crystal  space group  case  method  remark  result  measured
GeBiSbTe4  -  isolated sheet  DFT (LDA)  -  E_vac − E_CBM 4.42 eV  -
tetragonal Ru2Co2Zn2SiGe  P-4m2  applied [100]–[001] shear of +6.75%  DFT-PBEsol  -  average nearest-neighbour interatomic distance 2.399 angstrom; d_min(Co–first shell) 2.353 angstrom; longest Co bond length in the first coordination shell 2.964 angstrom  -
HfMoCSi  R3m  on the lattice of NbMoCSi  LAK  -  DOS near EF (about ±0.2 eV) 0.458 states/eV per atom; avg. Fermi velocity vF 3.981 10⁵ m/s  -
hexagonal BaSnGe3O9  P-6c2  at a pressure of 4 GPa  WC  -  calculated minimum direct energy gap 3.243 eV  -
orthorhombic TiCoNi2Al2  Amm2  uniaxial [010] strain of +0.8%  DFT-r2SCAN  -  longest Ti bond length in the first coordination shell 3.087 angstrom; avg. transverse strain εT -0.263 %  -
NdNiPdAl3  P63/mmc  -  PET-OMat-S (machine-learned potential)  -  atomic volume 17.5 A^3/atom  -
2H-AlP  -  -  vdW-DF-C09  -  calculated minimum direct energy gap 2.364 eV  AlP (cubic, F-43m): smallest direct gap = 3.6 eV (4.2 K, at Γ point)
rhombohedral Fe2InO4  R-3m  moments aligned ferromagnetically  rSCAN  -  DOS near EF (about ±0.4 eV) 0.353 states/eV per atom; spin polarisation near the Fermi level -99.29 %; highest spin magnetic moment among all atomic sites 3.905 μB  -
monoclinic Cd4SSeTe2  Pm  -  PET-OMAD-S (machine-learned potential)  without LO-TO splitting  highest phonon wavenumber at q = 0 (without LO–TO splitting) 259 1/cm  -
Sc4Al3Ru  Im-3m  -  DFT-r2SCAN  -  compression modulus 100 GPa  -
rhombohedral Bi3As5  R3m  at a pressure of 2 GPa  PBE+D3  -  calculated VBM–CBM gap 0.00 eV  -
GeSb2SeTe3  -  isolated sheet, -1% uniaxial strain along the shortest lattice vector  DFT-PBEsol  doubtful  E_vac − E_CBM 5.19 eV  -
zincblende GaP  F-43m  -  DFT-PBEsol  -  νH 0.245; empirical-model Hv 7.997 GPa; polycrystalline longitudinal elastic wave velocity vl 6.141 km s⁻¹; aggregate shear-wave velocity VS 3.567 km s⁻¹; θD from elastic constants 433.5 K  Poisson's ratio = 0.244 (isotropic average of measured elastic constants), Knoop hardness = 964 kgf/mm² (zincblende), longitudinal speed of sound = 6.32 km/s (298 K), transverse speed of sound = 3.75 km/s, Debye temperature = 435 K
monoclinic HfTaMoC3  C2/c  -  DFT-r2SCAN  -  DOS near EF (about ±0.4 eV) 0.378 states/eV per atom  -
monoclinic In2GaAlO6  Cm  uniaxial [010] strain of -0.8%  DFT-PBE  doubtful  orientationally averaged effective hole mass (harmonic average) 4.956 m0  -
monoclinic TiSi2O6  C2  uniaxial [010] strain of +1%  DFT-PBEsol  doubtful  electron band mass 5.18 m0  -
HfWO5  Pmma  at 2.5 GPa  WC  -  atomic volume 12.4 A^3/atom  -
B4 MgO  -  applied [1-100]–[0001] shear of +5.4%  DFT (LDA)  -  orientationally averaged effective hole mass (harmonic average) 1.006 m0  -
CrTi2HfN4  P2/m  -  PET-OMat-S (machine-learned potential)  without LO-TO splitting  highest phonon wavenumber at q = 0 (without LO–TO splitting) 613 1/cm  -
cubic RuCuAl  F-43m  -  vdW-DF2  -  atomic volume 16.6 A^3/atom  -
orthorhombic RbNiSnO4  Pnma  -  PBE+U  -  lattice parameter a 7.619 angstrom; lattice parameter b 6.322 angstrom; cell length c 9.593 angstrom  -
rhombohedral AsFeO3  R3m  -  DFT-PBE  -  mass density 4.458 g/cm³; average nearest-neighbour interatomic distance 1.862 angstrom; lattice parameter a 5.587 angstrom; cell length c 7.390 angstrom; average As-site bond length (3 nearest neighbors) 1.847 angstrom  -
tetragonal CsAg2In2As3  P-4m2  -  DFT-HSE06  -  calculated VBM–CBM gap 0.00 eV  -
rhombohedral ordered RuGe0.25Si0.75  R3  -  PET-OMat-S (machine-learned potential)  without LO-TO splitting  highest phonon wavenumber at q = 0 (without LO–TO splitting) 420 1/cm  -